r²SCAN+rVV10 predicts that α-UOF₄ has a mean atomic volume of 15.8 A^3/atom. As measured, UOF4 (R3m) has a volume of 15.56 Å³/atom (diffraction).